DFT results

Formula  Space group  Theory  Remark  Highest phonon wavenumber at q = 0 (without LO–TO splitting) [cm-1]  lab value
SrGe₂ (strontium germanide)  #62  r2SCAN  without LO-TO splitting  290  -
Ba₄Mo₃O₁₀ (barium molybdenum oxide)  #139  r²SCAN+U  without LO-TO splitting  605  -
ZnMoO₄ (zinc molybdenum oxide)  #2  HSE06  without LO-TO splitting  1030  ZnMoO4 (P2/c): highest zone-centre phonon = 878 cm⁻¹ (powder, FT-Raman)
beta-LuBO₃  -  r²SCANh  without LO-TO splitting  1265  -